crystal, symmetry, functional, calculated Eg [eV], experiment
Y4SiSb2Br, I4/mmm, DFT (r2SCAN), 0.00, -
LiMgHgGa, F-43m, DFT (r2SCAN), 0.00, -
SrHfSeS2, Pnma, an optimally tuned hybrid with spin-orbit coupling, 1.58, -
Cs4Cu2PdS6, C2/m, hybrid DFT (HSE06), 1.55, -
sulvanite-type Cu3NbSe4, -, DD-r2SCANH with spin-orbit coupling, 2.31, "optical gap 2.17 eV (from a Tauc plot for direct transitions, at an unstated temperature, by diffuse reflectance, on a powder)"
TiHg, P4/nmm, DFT-PBE, 0.00, -
LuInGa2O6, Cm, DD-r2SCANH with spin-orbit coupling, 5.22, -
BaAl4Te7, Pmn21, DFT (r2SCAN), 2.04, -
LuAuO2, R-3m, an optimally tuned hybrid with spin-orbit coupling, 3.79, -
Li4Ca3Si2N6, C2/m, DFT (r2SCAN), 2.77, -
low-temperature monoclinic BaBiO3, P21/c, DFT (r2SCAN), 0.31, -
LiMoO2(PO4), P1, DFT (r2SCAN), 2.36, -
BaPbTi2O6, R3m, hybrid DFT (HSE06), 3.73, -
RbInO2, R-3m, hybrid DFT (HSE06), 3.62, -
LiSi2P3, Cc, r2SCAN+rVV10, 1.01, -
Lu2O2(SO4), I-42m, r2SCAN+rVV10, 5.69, -